DFT (PBEsol) run on InPS₄ (space group C2, monoclinic), arsenic on the sulfur site (As_S) (site 1 of 2), 5% As-doped, under +0.75% (100) epitaxial strain finished: lattice constant a = 8.012 Å, lattice constant b = 9.021 Å, lattice constant c = 5.645 Å, mean distance from the doped site to its nearest neighbour = 2.306 Å, change in volume per atom = 0.272 %
SevenNet-l3i5 (machine-learned potential) run on CsI₂Tl (space group P3̄m1, trigonal) finished: volume = 52 Å³ per atom
PET-OMAD-S (machine-learned potential) run on ordered Sr₀.₇₅Ca₀.₂₅Pb₃ (space group Im3̄m, cubic) finished: shear modulus (Hill average) = 15.66 GPa, Young's modulus (Hill average) = 41.29 GPa, highest zone-centre vibration of the computed cell = 135.4 cm⁻¹, Poisson's ratio (Hill average) = 0.319, longitudinal speed of sound in a polycrystal = 2.463 km/s, transverse speed of sound in a polycrystal = 1.271 km/s
MACE-MPA-0 (machine-learned potential) run on SrCaZnN2 (space group Cmcm) finished: transverse speed of sound in a polycrystal = 2.940 km/s, elastic Debye temperature = 373.1 K
DFT (PBEsol) run on CaNiZnP2 (space group I-4m2) (remark: without LO-TO splitting) finished: highest zone-center phonon frequency = 306 cm⁻¹
HSE06 hybrid DFT run on tetradymite-type Sb2SeTe2 (space group R-3m), sheet, 2 layers finished: ionization potential = 4.9 eV
DFT (PBE) run on gamma-O₂Te, (010) surface plane, slab thickness = 7.7 Å finished: electron affinity = 2.9 eV
HSEsol run on wurtzite InN, (101̄0) surface plane, slab thickness = 12.3 Å finished: ionization potential = 5.8 eV
DFT (PBE) run on ordered CdSe₀.₅Te₀.₅ (space group P3m1, trigonal), (112̄0) surface plane, slab thickness = 8.9 Å (remark: doubtful: it includes the strain energy of another functional's geometry) finished: surface energy = 0.2 J/m²
DFT (PBEsol) run on InO₄ScZn (space group R3m, rhombohedral), neutral zinc vacancy defect (Vac_Zn), 28-atom simulation cell finished: net spin moment of the cell = 2 μB, largest spin moment on one atom = 0.450 μB
PBEsol+D3(BJ) run on Sn2SSe2Te (space group Pm), sheet, 2 layers (remark: doubtful) finished: work function = 5.3 eV
DFT-LDA run on Cd₂Pb₂S₅Sn (space group R3m, rhombohedral), (112̄0) surface plane, slab thickness = 8.0 Å finished: theoretical band gap = 1.3 eV
DFT (PBEsol) run on InTe (space group I4/mcm, tetragonal), (101) surface plane, slab thickness = 8.1 Å finished: electron affinity = 4.1 eV
DFT (PBE) run on Co (space group Fm-3m), (111) surface, 4.0 Å film finished: net magnetic moment = 1.7 μB per atom
BLYP run on BiLiMg (space group F4̄3m, cubic), (110) surface plane, slab thickness = 11.4 Å finished: work function = 2.7 eV
PET-OMat-S (machine-learned potential) run on ordered Al₀.₅Ga₀.₅As (space group P4/mmm, tetragonal) finished: bulk modulus = 76 GPa
optB88-vdW run on PtSe₄Ti (space group P3̄m1, trigonal), neutral titanium vacancy defect (Vac_Ti), 24-atom simulation cell finished: density of states within about 0.4 eV of the Fermi level = 0.403 states/eV per atom
DFT (PBE) run on Ta2Nb2Mo2C3 (space group C2/m), (001) surface, 20.9 Å film finished: density of states within about 0.2 eV of the Fermi level = 0.474 states/eV per atom
DFT-LDA run on AgNiIn (space group I4mm), (100) surface, 7.9 Å film finished: density of states within about 0.2 eV of the Fermi level = 0.573 states/eV per atom
GW (G₀W₀@PBE) run on S₃Sb₂ (space group C2/m, monoclinic) finished: theoretical band gap = 1.6 eV [measured: S3Sb2 (orthorhombic stibnite, Pnma): band gap 1.7 eV (single crystal, optical absorption)]
DFT (PBEsol) run on Co₄Ni₃Si₄V (space group Pm, monoclinic), copper on the cobalt site (Cu_Co) (site 4 of 4), 12.5% Cu-doped finished: lattice constant a = 4.933 Å, lattice constant b = 3.662 Å, lattice constant c = 7.197 Å, mean distance from the doped site to its 13 nearest neighbours = 2.555 Å, change in volume per atom = 1.034 %
r2SCAN meta-GGA run on Al₂Ru (space group I4/mmm, tetragonal), neutral hydrogen interstitial defect (Hᵢ), 27-atom supercell, Ru-rich conditions finished: formation energy = 1.0 eV
DFT (PBE) run on WS2, neutral S vacancy in a sheet, 36-atom cell, W-rich finished: formation energy = 1.6 eV
DFT (PBE) run on NiSi₄Ti (space group R3̄m, rhombohedral), (112̄0) surface plane, slab thickness = 7.3 Å finished: work function = 4.5 eV
DFT-LDA run on MoN₂Ti (space group P3̄m1, trigonal), (101̄0) surface plane, slab thickness = 7.3 Å finished: work function = 4.5 eV
DFT (PBEsol) run on AlCu, (100) slab, approximately 11 Å thick, with Ti on the outermost Al sites finished: density of states within about 0.2 eV of the Fermi level = 0.528 states/eV per atom, spin polarisation near the Fermi level = -16.32 %, largest spin moment on one atom = 0.909 μB
DFT (PBE) run on AlBi₂GaO₆ (space group R3, rhombohedral) finished: mean electron effective mass = 0.52 electron masses
DFT (PBE) run on CrSn₂, (0001) slab, approximately 7 Å thick, with W on the outermost Cr sites finished: work function = 4.3 eV
DFT (PBE) run on CoCu₂Ti (space group Pmmm, orthorhombic), (110) surface plane, slab thickness = 8.7 Å finished: mean distance to the nearest neighbour = 2.410 Å, distance between the film's outermost nuclei = 6.731 Å, shortest distance between two atoms = 2.367 Å
PBE0@PBE run on zinc-blende SiGe (space group F-43m), (110) surface, 9.8 Å film, hydrogen-capped finished: theoretical smallest direct gap = 2.310 eV
r2SCAN meta-GGA run on D023 HfAl3 (space group I4/mmm), Sc substituting for Hf, 1 in 10 finished: density of states within about 0.4 eV of the Fermi level = 0.261 states/eV per atom
DFT (PBEsol) run on wurtzite MgO, neutral magnesium vacancy defect (Vac_Mg), 36-atom supercell, O-rich conditions finished: formation energy = 3.5 eV